First-principles data

Q: What does SevenNet-0 (machine-learned potential) give for NaVS2 in R3m (remark: not the ground state)?
A: The volume is 18.3 Å³/atom.
Experimentally, it has a volume of 16.98 Å³/atom (diffraction).